Simulation summary

Compound & Symmetry & Case & Theory & Volume [Å3/atom] & experiment \\
\hline
As1 La1 Zr1 & P4/nmm & - & HSEsol & 24 & - \\
Rh3CuAl4 & P4/mmm & - & PBEsol & 13 & - \\
Ga2 La1 Ni2 Sc1 & P-3m1 & - & LDA & 17 & - \\
Ga1 Mg1 Y1 & P6_3mc & under 4 GPa & PBEsol & 21 & Ga1 Mg1 Y1 (P-62m) at ambient pressure: volume 22.47 Å³/atom (293 K, diffraction) \\
C1 Ca2 Cd1 Ir1 & P4/mmm & - & PET-OMat-S (machine-learned potential) & 21 & - \\
Ge3 Si3 Sn2 & Pm & - & PBEsol & 24 & - \\
Mo1 W3 & Pmm2 & - & HSE06 & 16 & - \\
BeZn2Te3 & P3m1 & - & rev-vdW-DF2 & 27 & - \\
Sb3 Se2 & R-3m & ε_biax = -3.6% in the (0001) plane & PBEsol & 26 & - \\
L21 ZrPd2Al & - & - & HSE12 & 16 & - \\
normal spinel Mg2TiO4 & - & - & r²SCAN & 10 & - \\
As3 In6 N1 P2 & P3m1 & - & r²SCAN+SOC & 25 & - \\
InAl2P3 & Imm2 & -1.2% biaxial strain in the (001) plane & PBEsol & 22 & - \\
A15 Nb3Ir & - & - & PET-OMAD-S (machine-learned potential) & 17 & volume 16.89 Å³/atom (diffraction) \\
Au1 Ca2 Mg1 & Cmmm & - & PET-OMAD-S (machine-learned potential) & 26 & - \\
Cu1 La1 Si1 & I-4m2 & - & PBEsol & 21 & Cu1 La1 Si1 (P63/mmc): volume 21.41 Å³/atom (diffraction) \\
Fe1 Mn4 & I4/m & - & PBEsol & 11 & - \\
La1 O6 Pb1 Sb1 & P312 & ε_biax = +2% in the (11-20) plane & PET-MAD-S 1.6 (machine-learned potential) & 15 & - \\
Au2B & P63/mmc & - & PBEsol & 14 & - \\
Ag2InGaTe4 & I-4 & at 8 GPa & PBEsol+D3(BJ) & 27 & - \\
Mg5 O6 Zn1 & P4/mmm & - & r²SCAN & 9 & - \\
Cl1 Mg1 P1 Sr1 & P3m1 & - & PBEsol & 26 & - \\
Ga1 Hf2 Mn3 & R-3m & ε_biax = +1% in the (0001) plane & HSE06 & 15 & - \\
Cu1 O3 Ta1 & C2/m & - & r²SCAN+D3(BJ) & 13 & - \\
Hf1 Pt1 Se6 Sn1 & R3 & ε_biax = +2.4% in the (0001) plane & r²SCAN+rVV10 & 25 & - \\
Ga2 Lu1 Pt2 Sr1 & P-3m1 & - & r²SCAN & 21 & - \\
Ge2 Ir1 Mg4 Rh1 & P-6m2 & - & r²SCAN-L & 17 & - \\
Ge1 Se6 Si1 Zn2 & R3 & -0.75% [0001] uniaxial strain & rVV10 & 23 & - \\
IrRuO4 & P-421m & 2 + 2 superlattice & r²SCAN & 10 & - \\
Ag3 Cu3 Pt2 & Fmmm & - & rev-vdW-DF2 & 15 & - \\
CaBi & P63/mmc & +0.8% biaxial strain in the (0001) plane & r²SCAN+SOC & 35 & - \\
Cd1 F6 Sn1 & P312 & - & vdW-DF2 & 16 & Cd1 F6 Sn1 (R-3): volume 15.06 Å³/atom (diffraction) \\